Calculated properties

Q: What does r2SCAN+rVV10 give for ThTe in P63/mmc?
A: The mean atomic volume is 31 Å³/atom.
Experiment gives ThTe (Pm-3m) a volume of 27.96 Å³/atom (diffraction).

Task: estimate the r2SCAN meta-GGA result for Th2Zn17 in R-3m.
Answer: mean atomic volume 16 Å³/atom
In the lab, it shows a volume of 16.35 Å³/atom (diffraction).

Q: What does r2SCAN meta-GGA give for Zn2Se4O9 in P-1?
A: The mean atomic volume is 15 Å³/atom.

Task: estimate the r2SCAN meta-GGA result for ordered Ba0.25Sr0.75 in Pm-3m.
Answer: mean atomic volume 59 Å³/atom